DFT results

ZrCuAl$_{5}$ (space group P4/mmm, tetragonal) was studied in DFT-r2SCAN, where its formation energy equals -0.31 eV/atom.
Ba$_{2}$LaAu (space group P4/mmm, tetragonal) was studied in PET-MAD-S 1.6 (machine-learned potential), where its lowest optical phonon at the zone centre (negative if imaginary) equals 45.00 cm⁻¹.
Within DFT-r2SCAN, Ti$_{3}$NbB$_{4}$ (space group Cm, monoclinic) is found to have a density of 5.379 g/cm³, a mean distance to the nearest neighbour of 2.095 Å, a lattice constant a of 6.567 Å, a lattice constant b of 6.140 Å, a lattice constant c of 4.587 Å and a β of the conventional cell of 111.0 °.
ordered Cd$_{0.625}$Hg$_{0.375}$S (space group P3m1, trigonal) (biaxially strained by -1% in the (0001) plane) was studied in DFT-HSE06 (remark: without LO-TO splitting), where its highest zone-center phonon frequency equals 298 cm-1.
Within DFT-HSE06, Zr$_{2}$AlC (space group P6$_{3}$/mmc, hexagonal) (keeping the Nb$_{2}$AlC lattice) is found to have a theoretical band gap of 0.00 eV.
Within r2SCAN0, magnesium silicide (space group Fm$\bar{3}$m, cubic) (uniaxial strain ∥ [111]: +2%, transverse dimensions constant) is found to have a theoretical band gap of 1.31 eV. Measurements on unstrained Mg2Si (Fm-3m) find a band gap of 0.78 eV (optical indirect gap).
Within DFT-HSE06, Zr2NiGe (space group P21/m) is found to have a formation energy of -0.71 eV/atom.
Within DFT-PBEsol, Zn$_{2}$C$_{3}$ (space group C2/m, monoclinic) is found to have a volume of 11.4 Å³/atom.
Within PBEsol+SOC, rock-salt InSe (space group Fm-3m) (+2.25% biaxial strain in the (001) plane) (remark: doubtful: the k-mesh, or the interpolation on it, may be too coarse) is found to have an energy relative to the unstrained cell of 6.540 meV/atom and a mean in-plane stress, positive in tension of 1.610 GPa.
W2Mo2Se5Te3 (space group P3m1) was studied in r2SCAN+rVV10, where its theoretical smallest direct gap equals 0.832 eV.
Within DFT-r2SCAN, TiV$_{3}$C$_{2}$ (space group P3m1, trigonal) is found to have a resistivity times mean free path, ρλ (along c) of 14.37 10⁻¹⁶ Ω m².
Within DFT-r2SCAN, NaInSe$_{2}$ (space group I$\bar{4}$2d, tetragonal) is found to have a formation energy of -1.00 eV/atom.
Co2AlGe2 (space group P-3m1) was studied in DFT-HSE06 (remark: without LO-TO splitting), where its highest zone-center phonon frequency equals 358 cm-1.
Within DFT-PBEsol, Hf6Al3C2N (space group C2/m) is found to have a bulk modulus of 144 GPa.
Within DFT-r2SCAN, Co$_{4}$Ti$_{3}$Fe (space group Im$\bar{3}$m, cubic) (keeping the Co$_{4}$Mn$_{3}$Fe lattice) (remark: without LO-TO splitting) is found to have a highest zone-center phonon frequency of 380 cm-1.
Mo$_{5}$CuAl$_{2}$ (space group P$\bar{4}$m2, tetragonal) was studied in DFT-r2SCAN, where its volume equals 14.9 Å³/atom.
In$_{4}$SOTe$_{4}$ (space group Imm2, orthorhombic) was studied in MACE-MPA-0+D3(BJ) (machine-learned potential), where its volume equals 38.4 Å³/atom.
ordered Sc$_{0.25}$Ga$_{0.25}$Al$_{0.5}$N (space group P3m1, trigonal) (external pressure of 6 GPa) was studied in WC, where its volume equals 11.4 Å³/atom.
ordered Hf$_{0.5}$Zr$_{0.5}$TiN (space group Pm, monoclinic) was studied in DFT-PBEsol, where its volume equals 13.7 Å³/atom.
Within SCAN+rVV10, ordered Fe$_{2}$Sb$_{0.5}$As$_{0.5}$ (space group Imma, orthorhombic) is found to have a density of states within about 0.4 eV of the Fermi level of 0.528 states/eV per atom, a spin polarisation near the Fermi level of -30.43 % and a largest spin moment on one atom of 2.895 μB.
ordered Sn$_{0.5}$Ge$_{2}$Si$_{0.5}$N$_{4}$ (space group R3m, rhombohedral) was studied in DFT-PBEsol (remark: doubtful: two programs disagree under PBEsol), where its formation energy equals -0.14 eV/atom.
Within AM05, Sc$_{2}$MoZn$_{5}$ (space group I4mm, tetragonal) is found to have a density of states within about 0.2 eV of the Fermi level of 0.760 states/eV per atom.
Within HSE06+D3, ordered Zr$_{0.5}$Ti$_{0.5}$S$_{3}$ (space group Pm, monoclinic) is found to have a theoretical band gap of 1.45 eV.
Within r2SCAN+D3(BJ), CaMgSbI (space group R$\bar{3}$m, rhombohedral) is found to have a lowest optical phonon at the zone centre (negative if imaginary) of 37.07 cm⁻¹.
Within DFT-PBEsol, Li$_{2}$ScBS$_{4}$ (space group I$\bar{4}$, tetragonal) (keeping the Li$_{2}$AlBS$_{4}$ lattice) (remark: without LO-TO splitting) is found to have a highest zone-center phonon frequency of 643 cm-1.
Within r2SCAN+D4, RbClF2 (space group R-3m) (on the lattice of CsClF2) is found to have a static dielectric constant of 7.4.
Within PET-OMAD-S (machine-learned potential), ordered TlBr$_{0.6}$I$_{0.4}$ (space group C2/m, monoclinic) is found to have a volume of 37.5 Å³/atom.
Ta$_{3}$Si$_{2}$ (space group P4/mbm, tetragonal) was studied in r2SCAN+D3(BJ), where its formation energy equals -0.64 eV/atom.
Within DFT (LDA), BaSrZnMoO$_{6}$ (space group F$\bar{4}$3m, cubic) is found to have a Poisson's ratio (Hill average) of 0.292, a longitudinal speed of sound in a polycrystal of 6.415 km/s, a transverse speed of sound in a polycrystal of 3.478 km/s and an elastic Debye temperature of 498.5 K.
Within LAK, Rh$_{8}$CuAu (space group P4/m, tetragonal) (remark: doubtful: it includes the strain energy of another functional's geometry) is found to have a formation energy of 0.10 eV/atom.
CoAuCu (space group P3m1, trigonal) (biaxially strained by +2% in the (11$\bar{2}$0) plane) was studied in DFT-r2SCAN, where its volume equals 14.1 Å³/atom.
Within r2SCAN+rVV10, Rh$_{3}$In (space group I4/mmm, tetragonal) is found to have a density of states within about 0.2 eV of the Fermi level of 0.952 states/eV per atom and a mean Fermi velocity of 2.019 10⁵ m/s.